Mo2S8TiW in #44 / GFN1-xTB (tight binding) / density of states within about 0.4 eV of the Fermi level: 0.318 states/eV per atom
LaO6OsRb2 in #225, Ba dopant on a La site, 1 out of 4 / BEEF-vdW / density of states within about 0.4 eV of the Fermi level: 0.470 states/eV per atom
NiPdSb (110) surface in #216, slab thickness = 10.4 Å / TM / density of states within about 0.2 eV of the Fermi level: 0.745 states/eV per atom
CdS2TeZn2 in #156 / DFT-PBEsol / volume: 23.9 Å³/atom
ordered In0.125Ga0.875Te0.25Se0.75 in #1 / rVV10 / lattice constant a: 3.961 Å / lattice constant b: 6.840 Å / lattice constant c: 16.99 Å
Cr5KSe8 in #12, neutral Se self-interstitial, 28 atoms per supercell, pure elements as reference / optPBE-vdW (remark: doubtful: it includes the strain energy of another functional's geometry) / formation energy: 1.94 eV
Pb2SeTe in I41/amd, (100) surface, 9.4 Å film / DFT-HSE06 / calculated band gap: 1.04 eV [experimental value: bulk PbSe0.5Te0.5 (alloy, Fm-3m): band gap = 0.3 eV (300 K, optical gap)]
ordered Sn0.2Ge0.8 in #8 / HSE12s / density of states within about 0.4 eV of the Fermi level: 0.014 states/eV per atom